DFT results

VAu4 in C2/m, +3% biaxial strain in the (100) plane | DFT-PBEsol | net magnetization 0.00 μB/atom [measured: unstrained VAu4 (I4/m): saturation moment per atom = 0.2 μB (approximate, one of several experimental values)]
L12 Ni3Pt in Pm-3m, #221 | DFT (LDA) | theoretical bandgap energy 0.00 eV
Hf2Mn in C2/m, on the lattice of Hf2Mo | DFT-PBEsol | average distance from each atom to its closest neighbor 2.523 angstrom | mean distance between the manganese site and the 8 closest atoms 2.796 angstrom
RuNiAl2 in P4/mmm, #123, +3% biaxial strain parallel to (100), zero out-of-plane strain | PET-OMat-S (machine-learned potential) | E_strain 28.27 meV/atom | average in-plane stress (σxx + σyy)/2 (tensile > 0) 10.97 GPa
P in R-3m, #166, P = 6 GPa | DD-r2SCANH | theoretical direct gap Eg,dir 1.749 eV [measured: P (black phosphorus (orthorhombic), Cmce) at ambient pressure: band gap = 0.33 eV (4.4 K, scanning tunneling spectroscopy)]
Pb3Sn2CdS6 in C2/m, #12 | DFT (LDA) | theoretical bandgap energy 0.00 eV
NaLiV2Se3S in C2/m, #12, biaxially strained by +3% in the (001) plane | DFT-PBEsol (remark: doubtful: the gap is so narrow that the bands may be inverted) | conduction-band effective mass 0.82 m₀
CaZn in Cmcm, #63 | DFT-PBEsol | formation energy -0.21 eV/atom